Crystal  Symmetry  Theory  Remark  Formation energy [eV per atom]  experiment
ZnRh$_2$Mo  P4/mmm, No. 123  DFT (LDA)  doubtful: it includes the strain energy of another functional's geometry  -0.32  -
W$_2$V$_2$TaSi$_{10}$  I4/mmm, No. 139  DFT-PBEsol  -  -0.49  -
Pb$_4$BaSe$_5$  Immm, No. 71  DFT (r2SCAN)  -  -1.01  -
Sn$_4$Pt$_3$  C2/m, No. 12  DFT-PBEsol  -  -0.51  -
Zn$_6$TaTi$_2$  P6/mmm, No. 191  PET-MAD-S 1.6 (machine-learned potential)  -  -0.18  -
BiRuAs  P2$_1$/c, No. 14  hybrid DFT (HSE06)  doubtful: it includes the strain energy of another functional's geometry  -0.21  -
Mg$_6$TeSe$_5$  C2/m, No. 12  vdW-DF-cx  doubtful: it includes the strain energy of another functional's geometry  -1.22  -
Al$_5$RhRu$_4$  P4/mmm, No. 123  hybrid DFT (HSE06)  doubtful: it includes the strain energy of another functional's geometry  -0.95  -
CdPb$_4$S$_5$  I4/m, No. 87  DFT (LDA)  doubtful: it includes the strain energy of another functional's geometry  -0.58  -
Mo$_6$Nb$_2$Ti  P-1, No. 2  hybrid DFT (HSE06)  doubtful: it includes the strain energy of another functional's geometry  -0.09  -
InAuCa  Pnma, No. 62  DFT (LDA)  doubtful: it includes the strain energy of another functional's geometry  -0.73  -
CuNi$_2$Te$_2$S$_4$  Cm, No. 8  rVV10  -  -0.20  -
VTiTa$_4$O$_{12}$  Cm, No. 8  vdW-DF2  doubtful: it includes the strain energy of another functional's geometry  -3.16  -
Au$_2$Ir$_2$RhRu$_3$Mg$_8$  Pm, No. 6  DFT-PBEsol  -  -0.15  -
Y5CuIn4  P4/mmm  vdW-DF2  doubtful: it includes the strain energy of another functional's geometry  -0.35  -
Ba2ZnO3  C2/c  GAM  doubtful: it includes the strain energy of another functional's geometry  -1.92  -
Y$_2$Sb$_4$O$_8$BrCl  I4/mmm, No. 139  SevenNet-0 (machine-learned potential)  -  -2.07  -
Lu$_2$Sr$_2$BaO$_5$Te  I4mm, No. 107  MACE-MPA-0 (machine-learned potential)  -  -3.04  -
In$_2$Mg$_2$Sr$_2$Ba  R-3m, No. 166  hybrid DFT (HSE06)  doubtful: it includes the strain energy of another functional's geometry  -0.32  -
Ag$_3$Pt$_2$  R-3m, No. 166  r2SCAN+SOC  doubtful: it includes the strain energy of another functional's geometry  -0.05  -
ZnPb3Se4  Pm-3m  optB88-vdW  doubtful: it includes the strain energy of another functional's geometry  -0.48  -
Si8C2Sn3Ge3  C2  DFT-PBEsol  -  0.28  -
AlTiBr$_6$  R-3, No. 148  DFT-PBEsol  -  -1.21  -
AlGaB$_2$N$_4$  P3m1, No. 156  r2SCAN+D3(BJ)  -  -0.87  -
CdZnGe$_2$As$_4$  P1, No. 1  DFT (r2SCAN)  -  -0.18  -
MoRh2Co  I4/mmm  DFT (r2SCAN)  -  -0.13  -
PtNbS$_2$Se$_2$  Pm, No. 6  PET-OMat-S (machine-learned potential)  doubtful: it includes the strain energy of another functional's geometry  -0.55  -
Al$_3$Cr$_2$  P4$_1$32, No. 213  PET-OMat-S (machine-learned potential)  -  -0.14  Cr0.4Al0.6 (alloy): formation enthalpy = -3.6 kcal/mol
Pt$_3$IrB$_8$  Fmm2, No. 42  DFT-PBEsol  -  0.09  -
Ga$_2$PtHf$_2$  C2/m, No. 12  WC  doubtful: it includes the strain energy of another functional's geometry  -0.72  -
GaBaF$_5$  C2/c, No. 15  DFT (LDA)  doubtful: it includes the strain energy of another functional's geometry  -3.45  -
strontium zirconate  C2/c, No. 15  hybrid DFT (HSE06)  -  -3.31  SrZrO3 (orthorhombic perovskite, Pnma): formation enthalpy = -1768 kJ/mol, or -3.664 eV/atom (powder, 298.15 K, emf third-law analysis combined with binary oxide data)